First-principles data

Compound & Space group & Case & Theory & Remark & Result & experimental value \\
\hline
orthorhombic Ba$_2$PtAu & Amm2 & at a pressure of 1.5 GPa & DFT-PBEsol & - & volume per atom 28.9 A^3/atom & - \\
trigonal K$_2$AgIrH$_6$ & P$\bar{3}$m1 & - & DFT-HSE06 & - & volume per atom 15.6 A^3/atom & - \\
cubic AuTi$_3$N & No. 221 & under biaxial strain of +3% in the (001) plane, other dimensions fixed & DFT-PBEsol & - & minimum optical phonon frequency ω$_{min}$ at the Γ point (imaginary modes negative) 114.7 cm^-1 & - \\
SiGe & P-6m2 & - & DFT-PBEsol & - & heat of formation 0.02 eV per atom & - \\
cubic BaMoO$_3$ & - & uniaxial [001] strain of +0.5% & DFT-HSE06 & - & minimum optical phonon frequency ω$_{min}$ at the Γ point (imaginary modes negative) 142.9 cm^-1 & - \\
tetragonal Li$_2$PbGeTe$_4$ & I$\bar{4}$2m & - & mBJ & - & computed E$_g$ (direct) 0.908 eV & - \\
RbAuF6 & R-3 & - & RS-DDH & - & computed E$_g$ (direct) 6.724 eV & - \\
rutile GeO2 & P42/mnm & +1.6% uniaxial strain along [001], other dimensions held & DFT-r2SCAN & - & computed E$_g$ (direct) 2.102 eV & unstrained GeO2 (rutile, P42/mnm): band gap 4.68 eV \\
hexagonal Sr$_2$In$_2$PAs & P$\bar{6}$m2 & - & DFT-HSE06 & - & heat of formation -0.47 eV per atom & - \\
tetragonal ordered IrIn$_{0.5}$Ga$_{0.5}$ & P4/mmm & - & HSE12s & - & computed band gap 0.00 eV & - \\
cubic ScZrRuCo & F$\bar{4}$3m & - & DFT-PBEsol & - & volume per atom 15.8 A^3/atom & - \\
cubic barium hexafluorotitanate & Fm$\bar{3}$m & - & DFT-HSE06 & - & volume per atom 22.2 A^3/atom & - \\
tetragonal MgZr$_2$Ga & P4/mmm & - & PET-MAD-S 1.6 (machine-learned potential) & - & bulk elastic modulus 82 GPa & - \\
orthorhombic Nb$_3$V$_2$Ge & Cmmm & - & DFT (LDA) & doubtful: it includes the strain energy of another functional's geometry & heat of formation -0.11 eV per atom & - \\
orthorhombic WOF$_3$ & Cmcm & (100)-plane biaxial strain: +2.4% & rVV10 & - & N(E) within ~0.2 eV of E$_F$ 0.894 states/eV per atom; strain energy E$_s$ 17.48 meV per atom; avg. in-plane stress (+ = tension) 8.458 GPa & - \\
tetragonal CaMgAsH & P4/nmm & - & PET-OMAD-S (machine-learned potential) & - & minimum optical phonon frequency ω$_{min}$ at the Γ point (imaginary modes negative) 101.0 cm^-1 & - \\
tetragonal Ta$_5$Fe & P4/mmm & - & HSEsol & - & computed band gap 0.00 eV & - \\
Zr2Ta5NbO12 & P1 & - & DFT-HSE06 & doubtful: it includes the strain energy of another functional's geometry & alloy formation enthalpy from the R$\bar{3}$ parent compounds ZrNb$_3$O$_6$ and ZrTa$_3$O$_6$ -2.267 meV per atom & - \\
IrSn2 & Fm-3m & - & optB86b-vdW & - & volume per atom 21.7 A^3/atom & volume 21.22 Å³/atom (diffraction) \\
cubic Mg$_3$SnO & Pm$\bar{3}$m & - & WC & - & computed band gap 0.00 eV & - \\
LuNbO4 & Cmc21 & - & DFT-HSE06 & - & aggregate shear-wave velocity V$_S$ 3.049 km s⁻¹; Debye characteristic temperature from elastic data 428.3 K & - \\
hexagonal RbAgTe & P6$_3$/mmc & - & GAM & - & computed E$_g$ (direct) 0.445 eV & - \\
zinc-blende GaN & F-43m & - & DFT-r2SCAN & - & directionally averaged lattice thermal conductivity at 300 K without isotope scattering 311.3 W/(m K) & - \\
cubic magnesium sulphate & F$\bar{4}$3m & - & DFT-r2SCAN & - & energy relative to the Cmcm phase 71.69 meV per atom & - \\